Calculated properties

crystal & symmetry & case & functional & remark & formation energy [eV per atom] & lab value \\
\hline
tetragonal SrPd$_4$Bi$_2$ & I4/mcm & - & PET-OMat-S (machine-learned potential) & - & -0.5 & - \\
TiV4Pt5 & P4/mmm & - & SevenNet-l3i5 (machine-learned potential) & - & -0.6 & - \\
monoclinic K$_2$NaGaI$_4$ & P2/m & - & DFT (r2SCAN) & - & -1.4 & - \\
LaPd2Rh2Hg & Imm2 & - & DFT (PBEsol) & - & -0.4 & - \\
monoclinic SrCa$_5$Ga$_4$P$_8$ & C2 & - & r²SCAN+D3(BJ) & doubtful: it includes the strain energy of another functional's geometry & -1.0 & - \\
monoclinic V$_2$CuGa & P2$_1$/m & - & vdW-DF2 & doubtful: it includes the strain energy of another functional's geometry & 0.1 & - \\
monoclinic HfZr$_3$S$_8$ & P2/m & free-standing 2D crystal, layer count 1 & HSE06+D3(BJ) & doubtful: it includes the strain energy of another functional's geometry & -1.7 & - \\
cubic Ti$_{12}$Ir$_2$CuNi & Fm$\bar{3}$ & - & DFT (PBEsol) & - & -0.4 & - \\
monoclinic Ba$_3$Ga$_4$Si$_2$ & C2/m & - & PET-OMat-S (machine-learned potential) & - & -0.5 & - \\
Fe2Pt3Ni4 & C2/m & - & DFT (PBEsol) & - & -0.1 & - \\
M-yttrium tantalate & - & - & MACE-MPA-0+D3(BJ) (machine-learned potential) & - & -3.5 & formation enthalpy = -2067 kJ/mol (powder, 298 K, oxide melt solution calorimetry) \\
TiAuAl & I4mm & - & hybrid DFT (HSE06) & doubtful: it includes the strain energy of another functional's geometry & -0.5 & - \\
orthorhombic Ce$_4$B$_3$C$_5$ & Pmm2 & - & SevenNet-0 (machine-learned potential) & - & -0.4 & - \\
KRhTe2 & P-3m1 & - & DFT (r2SCAN) & - & -0.7 & - \\
orthorhombic Sc$_3$Au$_3$Zn$_2$Sn & Amm2 & - & AM05 & doubtful: it includes the strain energy of another functional's geometry & -0.7 & - \\
rhombohedral SrSnS$_3$ & R$\bar{3}$ & - & hybrid DFT (HSE06) & - & -1.1 & - \\